DFT results

SrGa2As2 (space group P2/m)
functional: HSE06
calculated band-gap energy: 0.9 eV

Nb5GaSb2(112) surface (space group I4/mcm)
functional: r2SCAN
workfunction: 3.8 eV

AgMnF4 (space group P21/c)
functional: r²SCAN+U
remark: the magnetic order is undecided
max. atomic moment: 3.32 Bohr magnetons
magnetization: 0.60 T
E(lowest non-FM order) − E(FM): 0.0 meV per magnetic atom

LaPd3Pt2(221) surface (space group Cmmm)
functional: r2SCAN
workfunction: 4.1 eV

Rb2AgTaS4 (space group Fddd)
functional: r²SCAN+rVV10
ρ: 4.20 g/cm³
energy relative to the most stable decomposition products: -9 meV/atom
cohesive energy per atom: 4.37 eV/atom

antifluorite Mg2Ge (space group Fm-3m)
functional: HSE06
calculated band-gap energy: 0.5 eV
experimental value: band gap = 0.57 eV (optical indirect gap)

AgIn2AsTe2 (space group I-4m2)
functional: the study of doping limits (r²SCAN, against HSE06's band edges)
E_C − E_F at the n-type doping limit: -0.329 eV
p-type doping limit relative to the valence band maximum: 0.09 eV

BaSrCaSeO6 (space group F-43m)
functional: r2SCAN
ρ: 5.48 g/cm³
energy relative to the most stable decomposition products: 10 meV/atom
cohesive energy per atom: 4.91 eV/atom

Y3In (space group P63/mmc)
functional: r²SCAN+rVV10
V/N: 29 A^3/atom

ScInSe3 (space group Fddd)
functional: r2SCAN
V/N: 26 A^3/atom

CaBi3O6(011) surface (space group C2/c), atoms: as cut
functional: r²SCAN+rVV10
E_vac − E_VBM (semilocal DFT): 5.94 eV
semi-local DFT electron affinity (EA): 4.57 eV

ScTa3O9 (space group C2/c)
functional: r²SCAN+rVV10
calculated band-gap energy: 4.3 eV

CrB-type ZrNi
functional: r2SCAN
shear modulus μ: 39 GPa
modulus of elasticity: 108 GPa

Sm3TaO4Br6 (space group P63/m)
functional: r²SCAN+rVV10
remark: 4f moments left out
magnetic moment per atom: 0.0 μB per atom

Li2PdO3 (space group C2/m)
functional: r2SCAN
ρ: 5.18 g/cm³
energy relative to the most stable decomposition products: -82 meV/atom
cohesive energy per atom: 4.07 eV/atom

Sr4Mg4HgCo3(PO4)8 (space group P1)
functional: r²SCAN+U
V/N: 12 A^3/atom

SrMg2N2 (space group P-3m1)
functional: evGW0
calculated band-gap energy: 3.5 eV

SrFe31 (space group Fm-3m)
functional: r2SCAN
ρ: 7.71 g/cm³
energy relative to the most stable decomposition products: 154 meV/atom
cohesive energy per atom: 4.42 eV/atom
Fermi-level density of states: 0.74 per eV per atom

Hf4AlN2 (space group Cmcm), (023) surface
functional: r2SCAN
workfunction: 3.5 eV

dicobalt nitride (space group Pnnm), single antimony impurity atom
functional: r2SCAN
solution enthalpy ΔH_sol of antimony: 3.58 eV
enthalpy of solution of Sb at saturation: 3.77 eV
ΔV_rel(Sb): 13.9 Å3

Pd3Al2 (space group Pnma)
functional: r2SCAN
V/N: 14 A^3/atom

MnGa2O4 (space group Fd-3m)
functional: HSE06
calculated min. direct gap: 3.21 eV
ρ: 5.71 g/cm³
energy relative to the most stable decomposition products: -42 meV/atom

dolomite-type MgCd(CO3)2 (space group R-3)
functional: r²SCAN+rVV10
ρ: 4.19 g/cm³
energy relative to the most stable decomposition products: -7 meV/atom
cohesive energy per atom: 5.48 eV/atom

dipotassium tetrabromopalladate(111) surface (space group P4/mmm)
functional: r²SCAN+rVV10
specific surface energy: 0.2 J m⁻²